Computed values

Q: What does PBEsol+DMFT at 600 K, paramagnetic give for tetragonal Sr3Ni2O6 in I4/mmm?
A: The DMFT mass renormalization is 3.05, the Sommerfeld coefficient γ per formula unit from DMFT is 72.4 mJ/(mol K²), the largest equal-time local moment ⟨m_z²⟩^(1/2) from dynamical mean-field theory (DMFT) is 1.43 μ_B, the largest long-lived local moment along one axis in paramagnetic DMFT is 0.89 μ_B and the Eg (DMFT, paramagnetic) is 0.0 eV.

Task: estimate the r2SCAN+DMFT at 600 K, paramagnetic result for orthorhombic BaCrN2 in Cmce.
Answer: DMFT mass renormalization 1.26, Sommerfeld coefficient γ per formula unit from DMFT 1.8 mJ/(mol K²), instantaneous local moment (DFT+DMFT) 1.789 μ_B, DMFT local moment m_loc on long timescales 0.21 μ_B and charge gap of the paramagnetic DMFT solution 0.0 eV

Q: What does r2SCAN+DMFT at 600 K, paramagnetic give for monoclinic ZrTa3N6 in P21/m?
A: The DMFT mass renormalization is 1.04, the Sommerfeld coefficient γ per formula unit from DMFT is 3.3 mJ/(mol K²), the instantaneous local moment (DFT+DMFT) is 1.429 μ_B, the DMFT local moment m_loc on long timescales is 0.07 μ_B and the charge gap of the paramagnetic DMFT solution is 0.0 eV.

Q: What does r2SCAN+DMFT at 600 K, paramagnetic give for tetragonal ZrTaN in P4/nmm?
A: The DMFT mass renormalization is 1.04, the Sommerfeld coefficient γ per formula unit from DMFT is 3.6 mJ/(mol K²), the instantaneous local moment (DFT+DMFT) is 1.645 μ_B and the charge gap of the paramagnetic DMFT solution is 0.0 eV.

Task: estimate the r2SCAN+DMFT at 600 K, paramagnetic result for perovskite calcium iridate.
Answer: DMFT mass renormalization 1.49, Sommerfeld coefficient γ per formula unit from DMFT 16.8 mJ/(mol K²), instantaneous local moment (DFT+DMFT) 1.341 μ_B, DMFT local moment m_loc on long timescales 0.39 μ_B and charge gap of the paramagnetic DMFT solution 0.0 eV
Experiment gives CaIrO3 (post-perovskite, Cmcm) a band gap of 0.34 eV (resistivity).

Q: What does r2SCAN+DMFT at 600 K, paramagnetic give for hexagonal PtTi3N2 in P63/mmc?
A: The DMFT mass renormalization is 1.14, the Sommerfeld coefficient γ per formula unit from DMFT is 6.9 mJ/(mol K²), the instantaneous local moment (DFT+DMFT) is 1.467 μ_B, the DMFT local moment m_loc on long timescales is 0.07 μ_B and the charge gap of the paramagnetic DMFT solution is 0.0 eV.

Q: What does PBEsol+DMFT at 600 K, paramagnetic give for rhombohedral Ti3ON in R3c?
A: The DMFT mass renormalization is 1.19, the Sommerfeld coefficient γ per formula unit from DMFT is 9.7 mJ/(mol K²), the instantaneous local moment (DFT+DMFT) is 1.536 μ_B, the DMFT local moment m_loc on long timescales is 0.09 μ_B and the charge gap of the paramagnetic DMFT solution is 0.0 eV.

Q: What does PBEsol+DMFT at 600 K, paramagnetic give for triclinic Ca4Ti4O11 in P1?
A: The DMFT mass renormalization is 1.61, the Sommerfeld coefficient γ per formula unit from DMFT is 24.5 mJ/(mol K²), the instantaneous local moment (DFT+DMFT) is 1.359 μ_B, the DMFT local moment m_loc on long timescales is 0.42 μ_B and the charge gap of the paramagnetic DMFT solution is 0.0 eV.